{"formula": "tungsten titanium silicide (WTiSi2)", "sg": "P4mm", "xc": "PET-OMAD-S (machine-learned potential)", "bulk modulus [GPa]": 181}
{"formula": "indium gallium aluminum nitride (InGa3Al2N6)", "sg": "P3m1", "xc": "GGA-PBEsol", "E_f [eV atom⁻¹]": -0.7}
{"formula": "Cu2ZnSnS2Te2", "sg": "Fmm2", "xc": "N12", "remark": "without LO-TO splitting", "maximum zone-center phonon frequency (no LO-TO splitting) [1/cm]": 287}
{"formula": "Fe-Ir compound Fe5Ir", "sg": "Cmmm", "xc": "GGA-PBEsol", "lowest optical-branch frequency at the BZ center (negative for an imaginary mode) [1/cm]": 144.3}
{"formula": "Ba-Sr-Sn compound BaSrSn", "sg": "P4/nmm", "xc": "r2SCAN meta-GGA", "hole conductivity effective mass (directional harmonic mean) [m₀]": 0.203}
{"formula": "Zr3C2N", "sg": "I4/mmm", "xc": "DFT-LDA", "atomic volume [Å^3/atom]": 12}
{"formula": "La-Y-In-Zn compound LaYInZn", "sg": "F-43m", "xc": "MS2", "E_f [eV atom⁻¹]": -0.4}
{"formula": "lead manganese oxide (Pb2MnO3)", "sg": "Immm", "xc": "HSEsol", "remark": "not the ground state", "net spin moment [μB per atom]": 0.6}
{"formula": "CaLa2InN", "sg": "P4/mmm", "xc": "r2SCAN meta-GGA", "remark": "doubtful", "room-temperature resistivity [μΩ cm]": 89}
{"formula": "indium aluminum nitride (InAl6N7)", "sg": "R3m", "xc": "r2SCAN meta-GGA", "S-wave velocity of the polycrystalline material [km s⁻¹]": 5.285, "θD from elastic constants [K]": 783.8}
{"formula": "cesium lead fluoride (CsPb2F5)", "sg": "I4/mmm", "case": "+0.8% [100] uniaxial strain", "xc": "HSE06 hybrid DFT", "computed Eg^dir [eV]": 4.818}
{"formula": "calcium aluminum silicide (CaAlSi)", "sg": "P4/nmm", "xc": "GGA-PBEsol", "room-temperature resistivity [μΩ cm]": 23}
{"formula": "Hf-Zn-Ni compound HfZnNi", "sg": "I4mm", "xc": "AM05", "atomic volume [Å^3/atom]": 15}
{"formula": "Be2SbN3", "sg": "Cmc2_1", "case": "under 10 GPa", "xc": "r²SCAN+D3(BJ)", "static k value": 11}
{"formula": "Pb3Si2Ge", "sg": "Cm", "xc": "r2SCAN meta-GGA", "atomic volume [Å^3/atom]": 30}
{"formula": "HgAg2SiTe4", "sg": "I-42m", "xc": "HSE06 hybrid DFT", "computed band gap [eV]": 0.6}
{"formula": "Ti2V2CN3", "sg": "Cmmm", "xc": "r2SCAN meta-GGA", "cell parameter a [Å]": 5.919, "unit cell dimension b [Å]": 8.375, "unit-cell edge length c [Å]": 2.961, "crystallographic density Dx [g/cm3]": 5.694, "avg. NN distance rNN [Å]": 2.057}
{"formula": "Sc-Hf-Ir compound Sc2HfIr2", "sg": "P-3m1", "case": "+1.5% [11-20] uniaxial strain", "xc": "BLYP", "DOS near EF (about ±0.2 eV) [states/eV per atom]": 0.620, "strain energy per atom [meV/atom]": 1.607, "axial stress under uniaxial loading (tensile positive) [GPa]": 1.672}
{"formula": "copper oxide (CuO)", "sg": "P4_2/mmc", "case": "+4.5% (100) biaxial strain", "xc": "vdW-DF3-opt2", "atomic volume [Å^3/atom]": 11, "measured": "unstrained CuO (C2/c): volume 10.11 Å³/atom (diffraction)"}
{"formula": "Ca2HgF6", "sg": "Immm", "xc": "r2SCAN meta-GGA", "remark": "doubtful", "hole conductivity effective mass (directional harmonic mean) [m₀]": 3.182}
{"formula": "Cu2AlGaSe4", "sg": "I-4", "xc": "DFT-LDA", "atomic volume [Å^3/atom]": 21}
{"formula": "barium copper phosphide (BaCuP)", "sg": "P6_3/mmc", "xc": "r2SCAN meta-GGA", "E_f [eV atom⁻¹]": -0.9}
{"formula": "rubidium gallium scandium oxide (Rb2GaScO4)", "sg": "P2/m", "xc": "GGA-PBEsol", "remark": "without LO-TO splitting", "maximum zone-center phonon frequency (no LO-TO splitting) [1/cm]": 540}
{"formula": "hafnium nickel silicide (HfNi2Si2)", "sg": "I4/mmm", "case": "in the unit cell of TiNi2Si2", "xc": "r2SCAN meta-GGA", "DOS near EF (about ±0.2 eV) [states/eV per atom]": 0.591}
{"formula": "Co4CuAgAl4", "sg": "Pm", "xc": "optB86b-vdW", "remark": "doubtful: it includes the strain energy of another functional's geometry", "E_f [eV atom⁻¹]": -0.1}
{"formula": "Ti-Ta-Nb-Ir compound TiTaNbIr", "sg": "F-43m", "xc": "r²SCAN+SOC", "DOS near EF (about ±0.2 eV) [states/eV per atom]": 0.729, "⟨vF⟩ [10⁵ m/s]": 3.623}
{"formula": "Sr-Ag-In compound SrAgIn", "sg": "Imm2", "case": "-2.25% (001) biaxial strain, out-of-plane dimension fixed", "xc": "MVS", "DOS near EF (about ±0.2 eV) [states/eV per atom]": 0.497}
{"formula": "Li2PbGeSe2S2", "sg": "Fmm2", "xc": "PET-OMAD-S (machine-learned potential)", "lowest optical-branch frequency at the BZ center (negative for an imaginary mode) [1/cm]": 10.34}
{"formula": "Sr-Mg-Au compound SrMgAu5", "sg": "I-4m2", "xc": "r2SCAN meta-GGA", "room-temperature resistivity [μΩ cm]": 23}
{"formula": "ordered In0.5Al0.5Sb", "sg": "R3m", "case": "-1.5% (0001) biaxial strain", "xc": "r2SCAN meta-GGA", "ε⊥ (normal to the (0001) plane) [%]": 0.812}
{"formula": "VSnS2Se2", "sg": "P-3m1", "xc": "BEEF-vdW", "atomic volume [Å^3/atom]": 24}
{"formula": "SiI4", "sg": "I-42m", "xc": "HSE06+D3", "lowest optical-branch frequency at the BZ center (negative for an imaginary mode) [1/cm]": 21.57}